First-principles data

We ran r²SCAN+U on Fe2O4Ti in No. 15 and found that its calculated density is 4.74 g/cc and its energy relative to competing phases is 20 meV/atom. As measured, Fe2O4Ti (ulvöspinel, Fd-3m) has a density of 4.8 g/cm³.
We ran DFT-r2SCAN on AlN2Zr in No. 123 and found that its formation energy per atom is -1.3 eV per atom.
We ran DFT-r2SCAN on TiIrGe in Ima2 (remark: the magnetic order is undecided) and found that its net magnetic moment μ is 0.2 μ_B/atom.
When the (001) face of double perovskite Ca2O6SbSc is calculated with DFT-r2SCAN, the specific surface energy is 1.4 J m⁻².
When B2Na4O5 in No. 15 is calculated with DFT-r2SCAN, the K_0 is 58 GPa.
When Ag2I3Br in P21/m is calculated with r²SCAN+rVV10, the shear modulus μ is 5 GPa and the modulus of elasticity is 15 GPa.
When C2GaTi3 in No. 194 is calculated with PBEsol+DMFT at 600 K with a fixed double counting, paramagnetic, the E_g (DMFT, paramagnetic) is 0.0 eV, the mass enhancement m*/m from DFT+DMFT is 1.11, the DMFT Sommerfeld coefficient C_el/T per formula unit is 4.9 mJ/(mol K²), the instantaneous local moment from dynamical mean-field theory is 1.532 μ_B and the DMFT local moment m_loc on long timescales is 0.06 μ_B.
When α-Ga2O3 is calculated with DFT-r2SCAN, the shear modulus μ is 103.6 GPa and the modulus of elasticity is 271 GPa. When Ga2O3 (R-3c) is measured, the Young's modulus is 283.4 GPa (film, (0001) face, nanoindentation). When Ga2O3 (β, C2/m) is measured, the shear modulus is 88 GPa (298 K, Voigt average of measured single-crystal stiffnesses).
When Gd2Fe2Br in P63/mmc is calculated with DFT-r2SCAN, the calculated density is 7.55 g/cc, the energy relative to competing phases is 12 meV/atom, the cohesive energy E_c is 4.32 eV per atom and the DOS at the Fermi level is 0.32 per eV per atom.
We ran DFT-r2SCAN on Ga2Sc3Zn in No. 164 and found that its formation energy per atom is -0.6 eV per atom.
When Fe4Ni5 in I4/mmm (double counting: fixed, bands: pbesol, kelvin: 600) is calculated with PBEsol+DMFT at 600 K with a fixed double counting, paramagnetic, the E_g (DMFT, paramagnetic) is 0.0 eV, the largest PM-state long-lived site magnetic moment along one axis calculated with DMFT is 2.26 μ_B and the maximum DMFT instantaneous local moment √⟨m_z²⟩ is 2.60 μ_B.
When In3ScSe6 in No. 146 is calculated with DFT-HSE06, the computed E_g^dir is 1.35 eV.
We ran DFT-HSE06 on Pb2SeS in R-3m and found that its computed electronic band gap is 0.8 eV. Experimentally, PbS0.5Se0.5 (alloy, Fm-3m) has a band gap of 0.33 eV (300 K).
When GdTe2 in No. 129 is calculated with DFT-r2SCAN (remark: the magnetic order is undecided), the largest site-resolved magnetic moment is 7.05 μ_B, the magnetisation μ_0M is 0.00 T, the modulus of the electron spin polarization P(E_F) is 0.00 % and the FM stabilisation energy against the most favourable competing order is -3 meV per magnetic atom.
We ran DFT-r2SCAN on PuRhB4 in Pbam and found that its largest site-resolved magnetic moment is 4.33 μ_B, its magnetisation μ_0M is 0.00 T, its modulus of the electron spin polarization P(E_F) is 0.00 % and its FM stabilisation energy against the most favourable competing order is -59.1 meV per magnetic atom.
When B6Ca7HfO18 in No. 148 is calculated with the RPA on formation and cohesion (on r²SCAN's orbitals), the RPA cohesive energy is 6.14 eV per atom and the RPA-calculated E_form is -3.17 eV per atom.